Calculated properties

crystal	symmetry	system	method	result	experiment
BeSiB	F-43m, cubic	-	AM05	density of states within about 0.2 eV of the Fermi level 0.363 states/eV per atom; mean Fermi velocity 9.679 10⁵ m/s; Drude plasma energy (mean over directions) 10.11 eV; resistivity times mean free path, ρλ (mean over directions) 5.147 10⁻¹⁶ Ω m²	-
BaCu2InS4	I-42m	-	optB86b-vdW	density of states within about 0.2 eV of the Fermi level 0.420 states/eV per atom	-
HfNb2C2	R-3m	-	r²SCAN-L	density of states within about 0.2 eV of the Fermi level 0.268 states/eV per atom	-
B19 TiPt	-	+1.12% [100]/[010] shear strain	PBEsol	density of states within about 0.2 eV of the Fermi level 0.984 states/eV per atom; mean Fermi velocity 3.426 10⁵ m/s; energy relative to the unstrained cell 0.449 meV/atom; shear stress 0.837 GPa	-
Pt	P63/mmc, hexagonal	-	r2SCAN	density of states within about 0.2 eV of the Fermi level 1.645 states/eV per atom; mean Fermi velocity 3.594 10⁵ m/s; Drude plasma energy (mean over directions) 7.052 eV; Drude plasma energy (in the basal plane) 7.944 eV; Drude plasma energy (along c) 4.795 eV; resistivity times mean free path, ρλ (mean over directions) 4.646 10⁻¹⁶ Ω m²	Pt (Fm-3m): plasma energy = 5.1 eV, plasma energy = 5.15 eV (Drude fit by eye to infrared optical constants); Pt (fcc, Fm-3m): plasma energy = 5.15 eV (optical)
Y3PtZn2	P4/mmm, tetragonal	-	LDA	density of states within about 0.2 eV of the Fermi level 0.684 states/eV per atom	-
Sr2PdZn	R3m	-	HSE06	density of states within about 0.2 eV of the Fermi level 0.510 states/eV per atom	-
BaCaCu2Si2	P-3m1, trigonal	-	PBEsol+D3	density of states within about 0.2 eV of the Fermi level 0.713 states/eV per atom	-